Calculated properties

EAM (force field) run on NiCu₂ in P3̄m1 finished: cell volume per atom = 11.5 Å³ per atom
LDA run on TaP in I4₁md, (100) in-plane biaxial strain of +1.5% finished: cell volume per atom = 15.4 Å³ per atom
PBEsol run on Ta2CrFe in Fm-3m finished: cell volume per atom = 14.0 Å³ per atom
MACE-MPA-0 (machine-learned potential) run on Na₅CuN₂ in I4/mmm finished: cell volume per atom = 23.5 Å³ per atom
PBEsol run on Y₂ZnSnO₆ in C2/m finished: cell volume per atom = 12.4 Å³ per atom
PBEsol run on AuBiS2 in R-3m finished: cell volume per atom = 20.8 Å³ per atom
HSE12s run on YCu2Sn2 in P4/nmm, -1% biaxial strain in the (001) plane finished: cell volume per atom = 20.3 Å³ per atom
SevenNet-0 (machine-learned potential) run on WAg₃ in Pm3̄m finished: cell volume per atom = 17.6 Å³ per atom
r2SCAN+rVV10 run on C₂H₆S₂ in P2₁2₁2₁ finished: cell volume per atom = 11.1 Å³ per atom
vdW-DF3-opt2 run on Ca₂TaPt₄Si₃ in P4̄m2 finished: cell volume per atom = 18.0 Å³ per atom
PET-OMat-S (machine-learned potential) run on TaPt2 in Immm finished: cell volume per atom = 16.1 Å³ per atom [experimental value: TaPt2 (Cmcm): volume = 15.90 Å³/atom (diffraction)]
r2SCAN+D3(BJ)-ATM run on Hf₄C₃O in R3̄m finished: cell volume per atom = 12.3 Å³ per atom
rev-vdW-DF2 run on LaIr2Zn2 in I4/mmm finished: cell volume per atom = 18.8 Å³ per atom
HSE06 run on ordered Mg₀.₅Cd₀.₅MnTe₂ in R3m (remark: not the ground state) finished: cell volume per atom = 33.8 Å³ per atom
r2SCAN run on TiCo6Ge6 in P6/mmm, -3% uniaxial strain along [11-20] finished: cell volume per atom = 12.4 Å³ per atom
r2SCAN+D3(BJ) run on In3GaS4 in Cm, -2% biaxial strain in the (100) plane finished: cell volume per atom = 24.5 Å³ per atom
r2SCAN run on Ir₃Zn₄ in R3̄m finished: cell volume per atom = 14.8 Å³ per atom
MACE-MPA-0 (machine-learned potential) run on Ti2CrIr2CuGa2 in P-4m2, P-4m2 order with 100% unlike pairs finished: cell volume per atom = 14.2 Å³ per atom
r2SCAN run on ordered Cd₀.₁₂₅Zn₀.₈₇₅O in P3m1, (112̄0) in-plane biaxial strain of +1% finished: cell volume per atom = 12.5 Å³ per atom
r2SCAN run on ScPt₂Pb in Cmcm finished: cell volume per atom = 19.6 Å³ per atom
r2SCAN run on hexagonal Co2Ge in P63/mmc finished: cell volume per atom = 11.2 Å³ per atom
r2SCAN run on Ba3SiO in Pm-3m finished: cell volume per atom = 30.8 Å³ per atom
MACE-MPA-0 (machine-learned potential) run on In₄Al₂NSb₅ in Pm finished: cell volume per atom = 29.9 Å³ per atom
LDA run on Co₄InSn₂Sb in I4/mmm finished: cell volume per atom = 16.1 Å³ per atom
PBEsol run on CuCrO₂ in P6₃/mmc finished: cell volume per atom = 10.8 Å³ per atom [experimental value: volume = 10.92 Å³/atom (diffraction)]
PET-MAD-S 1.6 (machine-learned potential) run on Cd6TiO8 in Fm-3m, at 6 GPa finished: cell volume per atom = 12.8 Å³ per atom
GFN1-xTB (tight binding) run on In₅GaP₅Sb in Pmm2 finished: cell volume per atom = 26.7 Å³ per atom
SevenNet-0 (machine-learned potential) run on ordered AgCd₀.₅Zn₁.₅GaS₄ in P1 finished: cell volume per atom = 21.9 Å³ per atom
BEEF-vdW run on Ga₇As₆Sb in R3m, (0001) in-plane biaxial strain of +1% finished: cell volume per atom = 25.5 Å³ per atom
EAM (force field) run on W in Fm3̄m finished: cell volume per atom = 17.5 Å³ per atom [experimental value: W (Im-3m): volume = 15.85 Å³/atom (diffraction)]
MACE-MPA-0 (machine-learned potential) run on Pd₂AsTe in P6̄m2 finished: cell volume per atom = 20.1 Å³ per atom
r2SCAN run on Sc2Ge3 in Immm finished: cell volume per atom = 18.9 Å³ per atom